Simulation summary

formula	symmetry	case	theory	mean atomic volume [Å^3/atom]	observed
TaN	P-62m	at 2 GPa	PET-MAD-S 1.6 (machine-learned potential)	11.4	TaN (P-62m) at ambient pressure: volume 11.34 Å³/atom (diffraction)